With HSEsol, we obtain for PbZrN2 (space group P3m1) (under 4.5 GPa) a calculated smallest direct gap of 1.262 eV.

Calculations on RuMoP (space group P-62m) (on the lattice of ZrMoP) with PBEsol yield a mean nearest-neighbour (NN) spacing of 2.506 Å and a mean Ru-site bond distance (CN = 11) of 2.817 Å.

Calculations on NbP (space group Fm-3m) with PBE yield a formation energy of -0.65 eV/atom.

Calculations on SrPbHf2O6 (space group I-42m) with PBEsol yield an a-axis length of 5.724 Å, a unit cell dimension c of 8.268 Å, a density of 9.168 g cm⁻³ and a mean nearest-neighbour (NN) spacing of 2.177 Å.

With PET-OMat-S (machine-learned potential), we obtain for FeSi-type RuSi (under 1.5 GPa) (remark: without LO-TO splitting) a top zone-centre optical mode of 433 cm^-1.

Calculations on antifluorite Na2Te (uniaxial [111] strain of +2.4%, laterally clamped) with PBE yield an E_strain of 1.964 meV/atom and an applied uniaxial stress (σ > 0 for tension) of 0.779 GPa.

Calculations on B1 ZnTe with LDA yield a V/N of 22.1 Å³/atom. Experimentally, ZnTe (F-43m) has a volume of 28.22 Å³/atom (diffraction).

With PBEsol, we obtain for a 2D slab of TiS2 (lattice parameters set to ZrS2 values) a VBM depth below vacuum of 6.31 eV.

Calculations on Cs3AgS (space group P63/mmc) with r²SCAN yield a V/N of 54.4 Å³/atom.

With PBE+D3(BJ), we obtain for L12 LuAl3 (space group Pm-3m) (on the lattice of LuGa3) a mean carrier speed at the Fermi energy of 6.857 10⁵ m/s.

With PBEsol, we obtain for In2AuSb3 (space group Cc) a V/N of 32.5 Å³/atom.

Calculations on a 2D slab of Ti2N2FBr (strained +1.5% along both in-plane axes) with PET-OMat-S (machine-learned potential) yield a wavenumber of the lowest-lying optical phonon at the Brillouin zone centre (negative if imaginary) of -138.7 cm^-1.

With GFN1-xTB (tight binding), we obtain for Sn3Ge3Si2 (space group Pmm2) ([010] axis strained uniaxially by +1%) an E_strain of 0.569 meV/atom and an applied uniaxial stress (σ > 0 for tension) of 0.687 GPa.

With LDA, we obtain for TaMo2ReS8 (space group Pmm2) a reciprocal of the direction-averaged inverse hole effective mass of 0.711 m_0.

Calculations on RuIrNi2Si8 (space group P4/mmm) with BLYP yield a calculated electronic band gap of 0.00 eV.

Calculations on In8Te2Se3S3 (space group Pm) with PET-MAD-S 1.6+D3(BJ) (machine-learned potential) yield a formation energy of -0.64 eV/atom.